Computed values

1. Ga2NP (space group P3m1), under -4.5% of biaxial strain in the (0001) plane: SCAN density of states within about 0.4 eV of the Fermi energy 0.077 states/eV per atom
2. ZrTiSe2S2 (space group P3m1): PBE+D3(BJ) density of states within about 0.4 eV of the Fermi energy 0.239 states/eV per atom
3. PdNi (space group P-6m2, hexagonal), neutral Vac_{Pd}, supercell of 36 atoms: SCAN density of states within about 0.4 eV of the Fermi energy 0.689 states/eV per atom, near-E_F spin polarization -55.14 %, cell spin magnetic moment 22.95 μ_B, highest spin moment of any atom 1.122 μ_B
4. AlGaAs2 (space group P4/mmm, tetragonal), Zn_{Al}, on 1 of 8 sublattice sites: PBE+D3(BJ) density of states within about 0.4 eV of the Fermi energy 0.496 states/eV per atom
5. ScNbH2 (space group Pmmm, orthorhombic): WC density of states within about 0.4 eV of the Fermi energy 0.454 states/eV per atom
6. Pd2Ni2AuIn5 (space group Pm, monoclinic), Mg_{In} (next to 1 Au, 5 In, 3 Ni and 2 Pd), x_Mg = 20%: PW91 density of states within about 0.4 eV of the Fermi energy 0.446 states/eV per atom
7. Mg2AgAu (space group Fm-3m): DFT (LDA) density of states within about 0.4 eV of the Fermi energy 0.274 states/eV per atom
8. BaSn5 (space group P6/mmm, hexagonal): WC density of states within about 0.4 eV of the Fermi energy 0.490 states/eV per atom
9. Ti3NiSi4 (space group Pm, monoclinic), neutral Vac_{Ti} (8-fold site), supercell of 32 atoms: DFT (LDA) (remark: doubtful: the average over energy may be far from the value at the Fermi level itself, and can even change the other way) density of states within about 0.4 eV of the Fermi energy 0.571 states/eV per atom
10. LuRu2Si2 (space group I4/mmm), neutral Lu-on-Ru antisite, 25-atom cell: DFT (PBEsol) density of states within about 0.4 eV of the Fermi energy 0.521 states/eV per atom
11. CaMg4Y (space group P-6m2, hexagonal): WC density of states within about 0.4 eV of the Fermi energy 0.827 states/eV per atom
12. Li (space group Fm-3m, cubic): DFT (LDA) density of states within about 0.4 eV of the Fermi energy 0.506 states/eV per atom, Hill shear modulus 6.06 GPa, E_Hill 16.04 GPa, single-crystal elastic constant C11 17.88 GPa, single-crystal elastic constant C12 13.73 GPa, single-crystal elastic constant C44 11.95 GPa [experiment: Li (Im-3m): shear modulus 4.22 GPa, Young's modulus 11.8 GPa]
13. merenskyite (PdTe2), Mo_{Pd}, -1% equibiaxial strain parallel to (0001), Mo doping level 16.7%: RPBE density of states within about 0.4 eV of the Fermi energy 0.543 states/eV per atom
14. Ge-IV: DFT (r2SCAN) density of states within about 0.4 eV of the Fermi energy 0.191 states/eV per atom
15. cubic Laves phase NaPt2, Ti_{Na}, on 1 of 8 sublattice sites: DFT (PBE) density of states within about 0.4 eV of the Fermi energy 0.530 states/eV per atom, near-E_F spin polarization 11.48 %
16. cubic Laves phase MgCu2, neutral Cu_{Mg}, supercell of 24 atoms: DFT (PBE) density of states within about 0.4 eV of the Fermi energy 0.367 states/eV per atom
17. silver subfluoride (Ag2F) (space group P-3m1): LAK density of states within about 0.4 eV of the Fermi energy 0.109 states/eV per atom
18. TiRuO4 (space group P-42_1m, tetragonal), neutral Ti_{Ru}, supercell of 24 atoms: DFT (PBE) density of states within about 0.4 eV of the Fermi energy 0.434 states/eV per atom
19. LaFeO3 (space group R-3c, rhombohedral): DFT (PBE) density of states within about 0.4 eV of the Fermi energy 0.494 states/eV per atom, near-E_F spin polarization -58.40 %, highest spin moment of any atom 2.795 μ_B [experiment: LaFeO3 (orthorhombic perovskite, Pnma): ordered moment 4.6 μB (for Fe)]
20. HfTaSi (space group Fmmm, orthorhombic), Sn_{Ta}, on 1 of 12 sublattice sites: revPBE density of states within about 0.4 eV of the Fermi energy 0.520 states/eV per atom
21. Ti2HfCN2 (space group I4/mmm), neutral Ti-on-Hf antisite, 30-atom cell: DFT (PBEsol) density of states within about 0.4 eV of the Fermi energy 0.340 states/eV per atom
22. NiAgCu2 (space group P2_1/m, monoclinic), Li_{Cu} (next to 9 Cu and 3 Ni), x_Li = 25%: DFT (r2SCAN) density of states within about 0.4 eV of the Fermi energy 0.554 states/eV per atom
23. HfMn3Fe3Si6 (space group P2, monoclinic): DFT (PBEsol) (remark: not the ground state) density of states within about 0.4 eV of the Fermi energy 0.694 states/eV per atom, near-E_F spin polarization -16.72 %, highest spin moment of any atom 1.486 μ_B
24. Ti3Pb (space group P63/mmc), under +1.2% of biaxial strain in the (0001) plane: r²SCAN+rVV10 density of states within about 0.4 eV of the Fermi energy 1.155 states/eV per atom
25. Pt3Zn3Ge2 (space group Pm, monoclinic), Mg_{Zn} (next to 5 Pt and 1 Zn), x_Mg = 16.7%: DFT (LDA) density of states within about 0.4 eV of the Fermi energy 0.319 states/eV per atom
26. NbWSe2Te2 (space group P3m1), V substituting for W, 1 in 4: PBE+D3(BJ) (remark: doubtful) density of states within about 0.4 eV of the Fermi energy 0.591 states/eV per atom
27. TiMoC (space group I-4m2, tetragonal), N_{C} (next to 2 Mo and 4 Ti), x_N = 25%: DFT (LDA) density of states within about 0.4 eV of the Fermi energy 0.679 states/eV per atom
28. Ti2VCN2 (space group P3m1), neutral Ti vacancy (next to 6 N), 24-atom cell: DFT (PBEsol) density of states within about 0.4 eV of the Fermi energy 0.349 states/eV per atom
29. HfZrN2 (space group C2/m, monoclinic), C_{N} (next to 3 Hf and 3 Zr), x_C = 25%: DFT (PBEsol) density of states within about 0.4 eV of the Fermi energy 0.280 states/eV per atom
30. ZrCl3 (space group P6_3/mcm, hexagonal): r²SCAN+D3(BJ) (remark: doubtful) density of states within about 0.4 eV of the Fermi energy 0.214 states/eV per atom
31. In3PSb2 (space group P3m1, trigonal), neutral Sb_{P}, supercell of 24 atoms: DFT (PBE) density of states within about 0.4 eV of the Fermi energy 0.065 states/eV per atom
32. RhAl3 (space group P4/mmm, tetragonal): DFT (r2SCAN) density of states within about 0.4 eV of the Fermi energy 0.373 states/eV per atom